Computed values

formula; symmetry; case; observed; theory; remark; result
CdZnTe2; No. 160; Al-on-Zn substitution, 1 in 7; -; HSE; -; "computed maximum bandgap in the neighbourhood of the Fermi energy 1.443 eV; computed energy gap between occupied and unoccupied states 0.000 eV"
Cd8SSe3Te4; P3m1; P substituting for Se (site 2 of 3), 1 in 9; -; HSE; -; "computed maximum bandgap in the neighbourhood of the Fermi energy 0.958 eV; computed energy gap between occupied and unoccupied states 0.000 eV"
GeS2; Fdd2; Bi substituting for S (site 2 of 3), 1 in 24; undoped GeS2 (phase not stated): band gap 3.4 eV; HSE; doubtful; computed maximum bandgap in the neighbourhood of the Fermi energy 1.409 eV
Rb2NaZrOF5; No. 107; -; -; DD-r²SCANH; -; "computed maximum bandgap in the neighbourhood of the Fermi energy 9.525 eV; computed energy gap between occupied and unoccupied states 9.525 eV"
rutile-type SiO2; -; C-on-Si substitution, 1 in 16; undoped SiO2 (P42/mnm): optical gap 8.75 eV (single crystal, 290 K, optical absorption threshold); HSE; -; "computed maximum bandgap in the neighbourhood of the Fermi energy 4.870 eV; computed energy gap between occupied and unoccupied states 4.870 eV"
InAl4As3Sb2; No. 5; -; -; HSE; -; "computed maximum bandgap in the neighbourhood of the Fermi energy 1.814 eV; computed energy gap between occupied and unoccupied states 1.814 eV"
VSe; No. 63; Sn-on-vanadium substitution, 1 in 16; -; HISS; -; "computed maximum bandgap in the neighbourhood of the Fermi energy 2.372 eV; computed energy gap between occupied and unoccupied states 2.372 eV; net spin magnetisation per cell 3 Bohr magnetons; maximum site-projected spin moment 2.716 Bohr magnetons"
WMoS2Se2; No. 187; P-on-S substitution, 1 in 8; WMoS2Se2 (alloy, P63/mmc): optical gap 1.74 eV (nanostructure, UV-Vis absorbance); rev-vdW-DF2; -; "computed maximum bandgap in the neighbourhood of the Fermi energy 0.533 eV; computed energy gap between occupied and unoccupied states 0.000 eV"
α-PbO2-type SnO2; No. 60; -; SnO2 (Pbcn): band gap 3.74 eV (film, optical transmission); DD-RSH-CAM; -; "computed maximum bandgap in the neighbourhood of the Fermi energy 4.476 eV; computed energy gap between occupied and unoccupied states 4.476 eV"
K2AuP; No. 63; Pb-on-Au substitution, 1 in 8; -; HSE; -; "computed maximum bandgap in the neighbourhood of the Fermi energy 0.510 eV; computed energy gap between occupied and unoccupied states 0.000 eV"
Ca2Zn2P3; No. 2; As-on-P substitution (next to 3 Ca and 4 Zn), 1 in 12; -; CAM-B3LYP; -; "computed maximum bandgap in the neighbourhood of the Fermi energy 4.158 eV; computed energy gap between occupied and unoccupied states 4.158 eV"
Bi2AsS2; No. 12; Sb-on-Bi substitution (3-fold site), 12.5% Sb; -; HSE; -; "computed maximum bandgap in the neighbourhood of the Fermi energy 0.781 eV; computed energy gap between occupied and unoccupied states 0.781 eV"
Cs3Li3As2; No. 166; neutral Li vacancy, 32-atom cell; -; HSE; doubtful; "computed maximum bandgap in the neighbourhood of the Fermi energy 0.646 eV; computed energy gap between occupied and unoccupied states 0.646 eV"
CsRbNa2S2; No. 99; Li-on-Na substitution, 1 in 8; -; GGA-PBEsol; -; "computed maximum bandgap in the neighbourhood of the Fermi energy 2.419 eV; computed energy gap between occupied and unoccupied states 2.419 eV"
MnB4O7; Cmcm; -; -; HSE; -; "computed maximum bandgap in the neighbourhood of the Fermi energy 6.064 eV; computed energy gap between occupied and unoccupied states 6.064 eV; maximum site-projected spin moment 4.604 Bohr magnetons"
wolframite-type ScTaO4; -; -; -; r²SCANh; -; "computed maximum bandgap in the neighbourhood of the Fermi energy 5.594 eV; computed energy gap between occupied and unoccupied states 5.594 eV"
LiAlSe2; No. 122; -; LiAlSe2 (Pna21): band gap 3.6 eV (powder, optical band gap); HSE; -; "computed maximum bandgap in the neighbourhood of the Fermi energy 3.968 eV; computed energy gap between occupied and unoccupied states 3.968 eV"
rocksalt ZnO; No. 225; vanadium-on-Zn substitution, 6.25% V; undoped ZnO (wurtzite, P63mc): band gap 3.2 eV; PBEsol+U; -; "computed maximum bandgap in the neighbourhood of the Fermi energy 1.588 eV; computed energy gap between occupied and unoccupied states 0.000 eV"
W3MoSe7Te; Pm; S substituting for Se (site 5 of 7), 1 in 28; -; rVV10; -; "computed maximum bandgap in the neighbourhood of the Fermi energy 0.793 eV; computed energy gap between occupied and unoccupied states 0.793 eV"
InGaAl2N4; No. 12; -; -; r²SCAN0; -; "computed maximum bandgap in the neighbourhood of the Fermi energy 4.516 eV; computed energy gap between occupied and unoccupied states 4.516 eV"
double perovskite MgLa2GeO6; -; H-on-O substitution, 1 in 18; -; GGA-PBEsol; -; "computed maximum bandgap in the neighbourhood of the Fermi energy 3.235 eV; computed energy gap between occupied and unoccupied states 0.000 eV"
delafossite ScAgO2; No. 166; S-on-O substitution, 1 in 26; undoped ScAgO2 (R-3m): optical gap 3.8 eV (powder, diffuse reflectance); r²SCAN+SOC; -; "computed maximum bandgap in the neighbourhood of the Fermi energy 2.489 eV; computed energy gap between occupied and unoccupied states 2.489 eV"
NiAl2O4; Imma; neutral Al-on-Ni antisite, 28-atom cell; undoped NiAl2O4 (spinel, Fd-3m): optical gap 3.34 eV (ceramic, 298 K, direct-transition plot, UV-Vis absorption); r²SCAN; doubtful: two programs disagree under PBEsol; computed maximum bandgap in the neighbourhood of the Fermi energy 1.829 eV
In7P6Sb; No. 1; -; -; r²SCAN+rVV10; -; "computed maximum bandgap in the neighbourhood of the Fermi energy 0.438 eV; computed energy gap between occupied and unoccupied states 0.438 eV"
CdAl4As4Se; R3m; -; -; HSE; -; "computed maximum bandgap in the neighbourhood of the Fermi energy 2.248 eV; computed energy gap between occupied and unoccupied states 2.248 eV"
cubic double perovskite Sr2AlNbO6; -; Sb-on-Nb substitution, 1 in 4; -; DD-r²SCANH; -; "computed maximum bandgap in the neighbourhood of the Fermi energy 5.340 eV; computed energy gap between occupied and unoccupied states 5.340 eV"
sphalerite-type CdTe; -; Fe-on-Cd substitution, 1 in 16; undoped CdTe (F-43m): band gap 1.44 eV; EV93; doubtful; computed maximum bandgap in the neighbourhood of the Fermi energy 0.705 eV
Rb2MnCl4; No. 139; I-on-Cl substitution (next to 1 Mn), 1 in 16; -; HSE; -; "computed maximum bandgap in the neighbourhood of the Fermi energy 4.920 eV; computed energy gap between occupied and unoccupied states 4.920 eV; net spin magnetisation per cell 0.000 Bohr magnetons; maximum site-projected spin moment 4.595 Bohr magnetons"
Si; No. 12; Al substitutional (site 1 of 4), 2.08% Al; undoped Si (adamantine, Fd-3m): band gap 1.12 eV (300 K); r²SCAN; -; "computed maximum bandgap in the neighbourhood of the Fermi energy 0.411 eV; computed energy gap between occupied and unoccupied states 0.000 eV"
MgO; No. 225; vanadium-on-Mg substitution, 1 in 27; undoped MgO (Fm-3m): band gap 7.8 eV; r²SCAN; doubtful; computed maximum bandgap in the neighbourhood of the Fermi energy 3.503 eV
AgC2N2H4S; P-1; -; -; mTASK; -; "computed maximum bandgap in the neighbourhood of the Fermi energy 4.515 eV; computed energy gap between occupied and unoccupied states 4.515 eV"
Sn2O3; -; P substituting for Sn (6-fold site) in a sheet, 1 in 12; -; GGA-PBEsol; doubtful: the moment doesn't fit the electron count, so bands are partly filled on this k-mesh; "computed maximum bandgap in the neighbourhood of the Fermi energy 1.508 eV; computed energy gap between occupied and unoccupied states 0.000 eV"